First-principles data

CdZn3O4 in Pmn21, Cu substituting for Cd, 1 in 4 | HSE06 | calculated largest energy gap near the Fermi level 2.047 eV | calculated energy gap between occupied and unoccupied states 2.047 eV | net spin magnetic moment per cell 1 μB | largest on-site spin moment 0.781 μB [observed: CdZn3O4 (alloy, P63mc): band gap = 2.46 eV (film, near-band-edge luminescence)]
MnBiNbO5 in P1, Sb substituting for Bi, 1 in 4 | TASK | calculated largest energy gap near the Fermi level 3.322 eV | calculated energy gap between occupied and unoccupied states 3.322 eV
Cs2BrClF2 in I4mm | optB86b-vdW | calculated largest energy gap near the Fermi level 2.830 eV | calculated energy gap between occupied and unoccupied states 2.830 eV
SrSiO3 in Pm-3m, Bi substituting for Sr, 1 in 8 | TASK | calculated largest energy gap near the Fermi level 4.947 eV | calculated energy gap between occupied and unoccupied states 0.000 eV
triclinic Nb2MoO8 in P1 | optB88-vdW | calculated largest energy gap near the Fermi level 1.775 eV | calculated energy gap between occupied and unoccupied states 1.775 eV
trigonal RbGeO6I in P312, neutral interstitial He, 27 atoms per supercell | HISS+SOC | calculated largest energy gap near the Fermi level 5.802 eV | calculated energy gap between occupied and unoccupied states 5.802 eV
LaAt3, Br substituting for At (2-fold site) in a sheet, 1 in 24 | HISS | calculated largest energy gap near the Fermi level 2.940 eV | calculated energy gap between occupied and unoccupied states 2.940 eV
orthorhombic BeZnS2 in Pna21, neutral interstitial Cu, 32 atoms per supercell | HSE06 | calculated largest energy gap near the Fermi level 3.503 eV | calculated energy gap between occupied and unoccupied states 0.000 eV
zinc-blende ZnTe, Ca-for-Zn substitution, 1 out of 16 | HSE06 | calculated largest energy gap near the Fermi level 2.187 eV | calculated energy gap between occupied and unoccupied states 2.187 eV [observed: undoped ZnTe (zinc blende, F-43m): band gap = 2.25 eV]
trigonal Cd7ZnSe5Te3 in P3m1 | HISS | calculated largest energy gap near the Fermi level 1.239 eV | calculated energy gap between occupied and unoccupied states 1.239 eV
trigonal Hf2SnS4Se2 in P-3m1 | DD-RSH-CAM | calculated largest energy gap near the Fermi level 1.443 eV | calculated energy gap between occupied and unoccupied states 1.443 eV
monoclinic KAsS3 in P21 | PBEsol | calculated largest energy gap near the Fermi level 1.672 eV | calculated energy gap between occupied and unoccupied states 1.672 eV